Simulation summary

Q: What does r2SCAN meta-GGA give for Ga3Ni8Fe (#123)?
A: The average volume per atom is 11.2 Å^3/atom.

Q: What does HSE06 hybrid DFT give for Ca3Ga3Ge2NbO14 (#150)?
A: The average volume per atom is 12.7 Å^3/atom.

Task: estimate the r²SCAN+rVV10 result for YCsTe4 (#125).
Answer: average volume per atom 37.0 Å^3/atom

Task: estimate the r2SCAN meta-GGA result for GaBe2PN4 (#31).
Answer: average volume per atom 8.6 Å^3/atom

In experiments on Sn2BF7 (P21/c), the volume is 16.80 Å³/atom (diffraction).
Q: What does r²SCAN+rVV10 give for Sn2BF7 (#62)?
A: The average volume per atom is 15.2 Å^3/atom.

Task: estimate the r2SCAN meta-GGA result for Sn2Zr7N6 (#166).
Answer: average volume per atom 14.2 Å^3/atom

Task: estimate the r²SCAN+rVV10 result for Co2CaO4 (#10).
Answer: average volume per atom 10.5 Å^3/atom

Measurements on OsO2 (P42/mnm) find a volume of 10.75 Å³/atom (diffraction).
Task: estimate the r2SCAN meta-GGA result for OsO2 (Pa-3).
Answer: average volume per atom 9.7 Å^3/atom

Task: estimate the r²SCAN+rVV10 result for double perovskite PtMgLa2O6.
Answer: average volume per atom 12.3 Å^3/atom

Q: What does r2SCAN meta-GGA give for Al2MgGeO6 (#146)?
A: The average volume per atom is 9.0 Å^3/atom.

Q: What does r²SCAN+rVV10 give for Ta2SrSe4 (#57)?
A: The average volume per atom is 23.5 Å^3/atom.

Task: estimate the r2SCAN meta-GGA result for In3Ga4Al5As12 (I-4).
Answer: average volume per atom 24.1 Å^3/atom